First-principles data

crystal, space group, case, functional, remark, result, expt.
MgRuSn₄, I4/mcm, -, SevenNet-l3i5 (machine-learned potential), -, enthalpy of formation -0.20 eV per atom, -
MgGe₂O₄, Imma, -, MACE-MPA-0 (machine-learned potential), -, average volume per atom 12.1 Å3/atom, -
CoNiAl₃, R3m, -2% biaxial strain in the (0001) plane, PET-OMat-S (machine-learned potential), -, strain energy per atom 6.535 meV/atom; direction-averaged in-plane stress σip (positive for tension) -3.608 GPa, -
In3GaAl2Sb6, Cm, "+2.4% uniaxial strain along [100], other dimensions held", PBEsol, -, "strain energy per atom 4.637 meV/atom; σ (uniaxial, tension positive) 1.946 GPa", -
Ga₃NAs₂, P3m1, -, LDA, -, density of states N(E) averaged over approximately EF ± 0.2 eV 0.094 states/eV per atom; Voigt–Reuss–Hill shear modulus 41.28 GPa; Young's modulus (Voigt–Reuss–Hill average) 107.4 GPa; second-order elastic constant C11 138.5 GPa; second-order elastic constant C12 67.53 GPa; second-order elastic constant C13 51.23 GPa, -
In₅Al₂PAs₆, Imm2, -1.5% biaxial strain in the (001) plane, PBEsol, -, longest P bond length in the first coordination shell 2.545 Å; εzz (z normal to the (001) plane) 1.637 %, -
Hf₃NbO₈, P2/m, -, revPBE, doubtful: it includes the strain energy of another functional's geometry, enthalpy of formation -3.11 eV per atom, -
SnSi2CO8, P-4m2, -, SevenNet-0 (machine-learned potential), -, lowest zone-center optical phonon frequency (negative if imaginary) -168.4 cm^-1, -
ScInGa₂O₆, R3, -1.5% biaxial strain in the (0001) plane, LDA, -, electron band mass 0.32 m0, -
SnPb₅Ge₆, P4̄m2, -, PBE, doubtful, density of states N(E) averaged over approximately EF ± 0.4 eV 0.201 states/eV per atom, -
Pb₃GeSSe₂Te, -, "2D slab, +1.5% uniaxial strain along a shortest lattice vector, other dimensions held", PBE, -, electron band mass 0.17 m0, -
Pt6ZnSn, P4/mmm, -, WC, -, density of states N(E) averaged over approximately EF ± 0.2 eV 0.722 states/eV per atom, -
layered LiCoO2, R-3m, +1% biaxial strain in the (0001) plane, HSE06, -, calculated minimum direct energy gap 4.080 eV, -
Ta₂NbC₃, P6̄, -, PBE, -, density of states N(E) averaged over approximately EF ± 0.2 eV 0.606 states/eV per atom, -
MgCdSe₂, I4̄2d, -, LDA, -, Voigt–Reuss–Hill shear modulus 15.46 GPa; Young's modulus (Voigt–Reuss–Hill average) 42.57 GPa; second-order elastic constant C11 67.58 GPa; second-order elastic constant C12 51.40 GPa; second-order elastic constant C13 52.22 GPa, -
Cu₆PbSb, P4/mmm, -, MACE-MPA-0 (machine-learned potential), -, bulk modulus B 93 GPa, -
KLaHf₂O₆, P4/mmm, -, r²SCAN+rVV10, -, calculated energy band gap 4.04 eV, -
MgNiO₂, R3̄m, -2.4% biaxial strain in the (0001) plane, PBEsol, -, electron band mass 1.82 m0, -
ZrHfS₄, R3̄m, -, r²SCAN, -, average volume per atom 19.4 Å3/atom, -
Zr₃O, R32, -, SevenNet-0 (machine-learned potential), -, average volume per atom 18.3 Å3/atom, Zr3O (R-3c): volume = 17.83 Å³/atom (diffraction)
TiWO₅, Pmn2₁, -1.5% biaxial strain in the (100) plane, PBE, -, longest W bond length in the first coordination shell 2.079 Å; εzz (z normal to the (100) plane) 0.849 %, -
CoNi₂Cu₃Sn₂, Pm, -1.5% uniaxial strain along [100], PBE, -, density of states N(E) averaged over approximately EF ± 0.2 eV 0.602 states/eV per atom, -
MnSbO3, C2/c, spins ferromagnetic, PBE, -, lattice parameter a 9.504 Å; lattice parameter b 5.790 Å; c lattice constant 9.871 Å; calculated density 5.775 g cm⁻³; average nearest-neighbor distance ⟨dNN⟩ 1.990 Å; cell angle beta (conventional cell) 107.9 °, -
InB₂As₂P, P3m1, -, PBEsol, -, density of states N(E) averaged over approximately EF ± 0.4 eV 0.267 states/eV per atom, -